DFT results

Sc4Ru7Ge6(110) surface (space group Im-3m, #229) by DFT (r2SCAN) → surface energy 1.73 J/m²
6H hexagonal perovskite Ba3SrTa2O9 by DFT (r2SCAN) → volume 16.5 Å³ per atom [experimental value: volume 16.35 Å³/atom (diffraction)]
BaCu5S4 (space group I-4m2, #119), element: Cu, temperature: 600, vacancies: 0 by PET-MAD corrected by r²SCAN, by classical dynamics → activation energy of Cu's diffusion in the perfect crystal, in dynamics under a potential corrected by DFT 0.23 eV
cadmium-doped GaP (dopant concentration 5×10¹⁶/cm³, strain +0.39%) by VASP (PBEsol) (remark: the next with an even envelope) → splitting to the next level 20.2 meV
r-boron nitride (space group R3m, #160) by DD-r²SCANH → excess of the least direct gap over the band gap by DD-r2SCANH 0.79 eV
LiCr4Ga8 (space group I4/mmm, #139) by DFT (r2SCAN) → net moment 0.00 μB per atom
LiMgCl3 (space group P3m1, #156) by r²SCAN+rVV10 → density 2.14 g/cm³, cohesive energy 3.59 eV/atom
ZrSnS3(100) surface (space group Pnma, #62) by r²SCAN+rVV10 → surface energy 0.33 J/m²
GaAs, doped with 10^16.5 cm⁻³ Mg, grown at 800 °C with anion share 0.05 by VASP (PBEsol with hybrid band edges) → log10 of the holes per cm³ 16.61, log10 of the compensating charge per cm³ 12.45, supersaturation -0.714 eV
Zr3Pb2C2 (space group R-3m) by r²SCAN+rVV10 → volume 18.4 Å³ per atom
LiCuO2 (space group C2/m, #12) by DFT (r2SCAN) → net moment 0.00 μB per atom
KNi2P2 (space group I4/mmm, #139) by DFT (PBE) → net moment 0.00 μB per atom
TlS (space group Fm-3m), (111) surface by DFT (PBE) → work function 3.98 eV
ErNi2Sn2 (space group P2_1/m, #11) by DFT (r2SCAN) → volume 18.8 Å³ per atom
1T-TiSeS (space group P3m1, #156) by rev-vdW-DF2 → net moment 0.00 μB per atom
CaCoSi (space group P4/nmm) by DFT (r2SCAN) → volume 18.2 Å³ per atom
RbTlMg2F6 (space group Fm-3m, #225) by DFT (r2SCAN) → calculated least direct gap 5.88 eV
10^20.25 cm⁻³ Al-doped 4H-SiC from growth at 2100 °C and anion share 1 by HSE06 with charged-cell correction → acceptor level 0.213 eV
Pb8O5(AsO4)2 (space group C2/m, #12) by hybrid DFT (HSE06) → calculated band gap 3.14 eV
KAgCa2Br6 (space group Cmc2_1, #36) by r²SCAN+rVV10 → net moment 0.00 μB per atom
Cu2TiF6 (space group P-31m, #162) by r²SCAN+rVV10 → mean electron mass 8.36 electron masses
Na5GdMo4O16 (space group I4_1/a, #88) by DFT (r2SCAN) → density 4.08 g/cm³, energy above competing phases -1 meV/atom, cohesive energy 5.39 eV/atom
WCo3(111) surface (space group Pm-3m, #221) by DFT (PBE) → surface energy 2.67 J/m²
Cs2PbBr6 (space group P2_1/c, #14), interstitial H (H_i) by the study of a defect (r²SCAN+rVV10, against HSE06's band edges) → defect's formation energy in mid-gap, under the growth that favours it -0.13 eV
W Σ5(210) with B and Be by our DFT code (PBE) → boundary energy -1.62 J/m², embrittling potency -0.462 eV per solute, boundary expansion 0.837 Å
Ag(100)|NiO|NiO at −0.6% strain by PBE+U → work function 3.61 eV, ordering energy 59.1 meV, film's stress -1.84 N/m, work of separation 0.428 J/m²
2H-AuAlO2 (space group P6_3/mmc, #194) by DFT (r2SCAN) → density 9.55 g/cm³, energy above competing phases 14 meV/atom, cohesive energy 5.26 eV/atom
Tl2AlTeI3 (space group P-1, #2) by r²SCAN+rVV10 → energy of formation -0.66 eV per atom
NC–Si–S–Si–Cl dimer structure strained by +1.5% by VASP (PBE, half hole) → N 1s shift -1.41 eV, Si 2p shift of the right atom 0.95 eV
LiAlO2 (space group C2/c) by DFT (r2SCAN) → volume 7.8 Å³ per atom [experimental value: LiAlO2 (P41212): volume 10.52 Å³/atom (diffraction)]
SrRh2Ge2 (space group I4/mmm, #139) by DFT (r2SCAN) → volume 19.1 Å³ per atom
RbAcRh4As4 (space group P4/mmm, #123) by r²SCAN+rVV10 → volume 21.1 Å³ per atom